Calculated properties

LiI (P6_3/mmc, No. 194)
functional: HSE06 hybrid DFT
computed minimum direct band gap: 5.39 eV
computed E_g (with SOC): 5.01 eV
computed SOC-corrected minimum direct gap: 5.01 eV
experiment: LiI (Fm-3m): band gap = 6.0 eV; LiI (NaCl structure, Fm-3m): band gap = 6.1 eV

Sr2GaGeN (P21/m)
functional: HSE06 hybrid DFT
computed minimum direct band gap: 1.18 eV
computed E_g (with SOC): 0.50 eV

Bi2FeGaO6 (P1, No. 1)
functional: HSE06 hybrid DFT
computed minimum direct band gap: 3.26 eV
computed E_g (with SOC): 3.01 eV

OsBr3Cl (Cc, No. 9)
functional: HSE06 hybrid DFT
computed minimum direct band gap: 1.01 eV

YRuO4 (P2_1/c, No. 14)
functional: HSE06 hybrid DFT
computed minimum direct band gap: 1.89 eV

SrAg2PbCl8 (P-1, No. 2)
functional: r²SCAN+rVV10
computed minimum direct band gap: 0.64 eV
computed E_g (with SOC): 0.50 eV

NaCa2RhO4 (Cmmm, No. 65)
functional: HSE06 hybrid DFT
computed minimum direct band gap: 2.73 eV
computed E_g (with SOC): 2.73 eV

BiOS (I4/mmm)
functional: GW (G0W0@r²SCAN)
computed minimum direct band gap: 1.77 eV
spectral weight of the quasiparticle peak at the VBM: 0.76
quasiparticle weight at the conduction band minimum: 0.81
computed E_g (with SOC): 1.02 eV
computed SOC-corrected minimum direct gap: 1.59 eV

FeUBr6 (C2/m, No. 12)
functional: HSE06 hybrid DFT
computed minimum direct band gap: 2.92 eV

Rb2NiIO6 (C2/m, No. 12)
functional: r2SCAN meta-GGA
computed minimum direct band gap: 1.19 eV
computed E_g (with SOC): 1.18 eV

Sr6MgW4O18 (P1)
functional: HSE06 hybrid DFT
computed minimum direct band gap: 1.86 eV

Cu2WS4 (P-42m)
functional: HSE06 hybrid DFT
computed minimum direct band gap: 2.66 eV
computed E_g (with SOC): 2.15 eV
computed SOC-corrected minimum direct gap: 2.63 eV
experiment: Cu2WS4 (I-42m): band gap = 2.1 eV (powder, diffuse reflectance)